Computed values

crystal & space group & case & method & remark & result & expt. \\
\hline
delta-Sb$_2$Te & - & - & vdW-DF-cx & - & N(E) within ~0.2 eV of E$_F$ 0.077 states/eV per atom & - \\
copper germanium selenide & P31m & - & PET-MAD-S 1.6 (machine-learned potential) & - & lowest zone-center optical phonon frequency (negative if imaginary) 46.36 cm-1 & - \\
BaMgAg$_2$V$_2$O$_8$ & P$\bar{3}$ & - & HSE06+BSE & - & binding energy of the lowest Q = 0 exciton 0.991 eV; lowest bright exciton energy 3.761 eV; refractive index at 589 nm including excitonic effects 2.167 & - \\
NbMoRhAl$_5$ & Pmm2 & - & MACE-MPA-0 (machine-learned potential) & - & volume per atom 15 A^3/atom & - \\
CsKCd$_2$As$_2$ & P$\bar{3}$m1 & - & TASK & - & electron effective mass 0.06 mₑ & - \\
Ti$_3$WAl$_4$ & C2/m & - & PET-OMAD-S (machine-learned potential) & - & lowest zone-center optical phonon frequency (negative if imaginary) 105.1 cm-1 & - \\
CaPdAl$_6$ & P4/mmm & biaxial ε$_∥$ = -0.8%, (001) plane & SG4 & - & N(E) within ~0.2 eV of E$_F$ 0.297 states/eV per atom; strain energy E$_s$ 0.807 meV/atom; direction-averaged in-plane stress σ$_{ip}$ (positive for tension) -0.852 GPa & - \\
ordered Sc$_{0.5}$Al$_{0.5}$N & Pmc2$_1$ & uniaxially strained by +1.5% along [010] & TM & - & volume per atom 12 A^3/atom & - \\
In$_4$N$_3$As & P3m1 & -3.6% strain along the [0001] axis, no transverse cell relaxation & PBEsol & doubtful: the k-mesh, or the interpolation on it, may be too coarse; without LO-TO splitting & ω$_{max}$(Γ) 549 cm-1 & - \\
NiAs-type scandium monotelluride & - & - & r2SCAN & - & volume per atom 26 A^3/atom & - \\
Ba4Zn3AgGe4 & I-42m & - & PET-OMat-S (machine-learned potential) & - & E$_f$ -0.4 eV/atom & - \\
MnP-type NiSi & Pnma & +1% biaxial strain in the (100) plane & PBEsol & doubtful & N(E) within ~0.2 eV of E$_F$ 0.248 states/eV per atom & - \\
wurtzite SiGe & P63mc & +2.4% biaxial strain in the (0001) plane & PBEsol & - & volume per atom 22 A^3/atom & - \\
ordered Ga$_{0.5}$Al$_{0.5}$P & I$\bar{4}$2d & - & rSCAN & - & volume per atom 21 A^3/atom & - \\
InAlMo$_2$O$_8$ & P$\bar{3}$m1 & - & PBEsol & doubtful & electron effective mass 2.19 mₑ & - \\
Mn$_2$Fe$_2$Ni & I4mm & uniaxially strained by +1% along [001] & MEAM (force field) & - & volume per atom 12 A^3/atom & - \\
AlN & Fm-3m & - & TM & - & volume per atom 8 A^3/atom & AlN (P63mc): volume 10.43 Å³/atom (diffraction) \\
Sc$_2$Co$_2$MnFeGe$_4$ & C222 & - & r2SCAN & not the ground state & N(E) within ~0.2 eV of E$_F$ 0.446 states/eV per atom; spin polarisation near the Fermi level -3.28 %; largest local spin magnetic moment μ$_{spin}$ 3.392 μ_B & - \\
zinc-blende ZnTe & - & biaxial ε$_∥$ = -1.5%, (001) plane & r2SCAN & - & strain energy E$_s$ 2.847 meV/atom; direction-averaged in-plane stress σ$_{ip}$ (positive for tension) -1.083 GPa & - \\
Mo$_4$W$_5$ & P$\bar{3}$m1 & - & optB88-vdW & - & N(E) within ~0.2 eV of E$_F$ 0.538 states/eV per atom & - \\
Mo2RuNi & P4/mmm & - & r2SCAN+rVV10 & - & volume per atom 14 A^3/atom & - \\
Cu2CdSnSeTe3 & Cm & +3% uniaxial strain along [010] & LDA & - & volume per atom 28 A^3/atom & - \\
In$_2$PBi & P3m1 & - & r2SCAN & without LO-TO splitting & ω$_{max}$(Γ) 309 cm-1 & - \\
InGa$_4$P$_3$As$_2$ & R3m & uniaxially strained by +1.5% along [11$\bar{2}$0] & LDA & - & strain energy E$_s$ 1.741 meV/atom; σ$_{uniaxial}$ (tensile > 0) 1.734 GPa & - \\